Computed values

Compound  Symmetry  Method  Volume per atom [Å^3/atom]  lab value
NiRhIn2  Fm-3m  r²SCAN  15.9  -
Be$_2$Mn$_3$W$_3$B  P$\bar{6}$2m  r²SCAN  10.8  -
NdAsTe  I4/mmm  PBE  27.2  -
TiCaBaGeO$_6$  R3m  r²SCAN  11.6  -
MnCa$_4$O$_5$  Cm  r²SCAN+U  13.8  -
Ta$_3$TiN$_2$Cl  P$\bar{3}$m1  PBE  14.8  -
β-GaNaO$_2$  -  r²SCAN  13.1  volume = 13.12 Å³/atom (diffraction)
half-Heusler SnPtTi  F$\bar{4}$3m  r²SCAN+rVV10  19.6  volume = 19.48 Å³/atom (diffraction)